B2 Ba1 Na2 O6 Sr1 in Cm, (100) in-plane biaxial strain of +2%, no out-of-plane cell relaxation; HSE06; electron band mass: 0.50 m_0
Ag1 La1 Pb1 in P6<sub>3</sub>mc; r²SCAN; ΔH<sub>f</sub>: -0.6 eV atom⁻¹
C1 Ge1 Sn8 in R3m, at a pressure of 1 GPa; r²SCAN; volume per atom: 30 Å3/atom
quartz-type GeO<sub>2</sub>, -1% uniaxial strain parallel to [0001]; HSE06; volume per atom: 14 Å3/atom [experiment: unstrained GeO2 (P3221): volume 13.53 Å³/atom (diffraction)]
Ni15 Pt1 in P-6m2; SevenNet-l3i5 (machine-learned potential); volume per atom: 11 Å3/atom
Au3 B2 Y1 in P6/mmm; vdW-DF2; ΔH<sub>f</sub>: 0.3 eV atom⁻¹
Pt3 Se4 Te4 V1 in P3m1, non-spin-polarized; v2-sregTM; density of electronic states g(E) within roughly 0.4 eV on either side of the Fermi level: 0.493 states/eV per atom
La8 P4 S1 Se2 in C2/m, -0.8% uniaxial strain parallel to [010]; r²SCAN; cell length a: 12.05 Å; lattice constant b: 11.97 Å; length of lattice vector c: 8.538 Å; calculated density: 5.421 g/cm³; mean nearest-neighbour distance: 2.971 Å; shortest La–X distance (X in the first shell): 2.936 Å